Calculated properties

We ran HSE06 on RuNaS$_2$ (P$\bar{3}$m1) and found that its V/N is 17.7 Å^3/atom.
When MnTe (manganese telluride) (P6$_3$/mmc) is calculated with PBEsol (remark: doubtful), the V/N is 21.1 Å^3/atom. Experiment gives MnTe (Fm-3m) a volume of 26.73 Å³/atom (diffraction).
When PbHf$_2$KS$_6$ (C2/c) is calculated with MACE-MPA-0 (machine-learned potential), the V/N is 27.2 Å^3/atom.
We ran TM on Mo2WTe6 (C2/m) and found that its D(E) averaged from about 0.2 eV below to about 0.2 eV above E$_F$ is 0.594 states/eV per atom.